First-principles data

According to vdW-DF3-opt2, Bi7O5F11 in C2 has a lattice parameter a of 13.509 angstrom, a unit-cell parameter b of 5.548 angstrom, a length of lattice vector c of 9.212 angstrom and a beta of 95.83 °. When it is measured, a = 13.524, b = 5.529, c = 9.189 Å (293 K, powder X-ray diffraction, on the paper's own axes). At the BEEF-vdW level, perovskite strontium germanate shows an elastic constant C33 of 267 GPa, an elastic constant C44 of 140 GPa and an elastic constant C66 of 140 GPa. According to r²SCAN+rVV10, inverse spinel copper(II) ferrite in Imma has a spin moment per Cu atom of 0.61 μ_B and a spin moment per Fe atom of 3.79 μ_B. At the AM05 level, orthorhombic europium trifluoride shows a spin moment per Eu atom of 5.94 μ_B. According to HSE06, the Ta-Mn compound TaMn2 in P6_3/mmc (remark: in its own antiferromagnetic order) has a magnetic moment of 0.00 μB/atom. According to r²SCAN+D3, the Ho-Au compound HoAu2 in I4/mmm has a formation enthalpy of -0.96 eV/atom. At the vdW-DF3-opt2 level, EuF2 (europium difluoride) in Fm-3m shows a mean atomic volume of 16.2 Å³/atom. As measured, it has a volume of 16.23 Å³/atom (diffraction). According to optB88-vdW, alpha-quartz germania in P3_121 has a mean atomic volume of 13.6 Å³/atom. Measurements on GeO2 (P3121) find a volume of 13.54 Å³/atom (298 K, diffraction).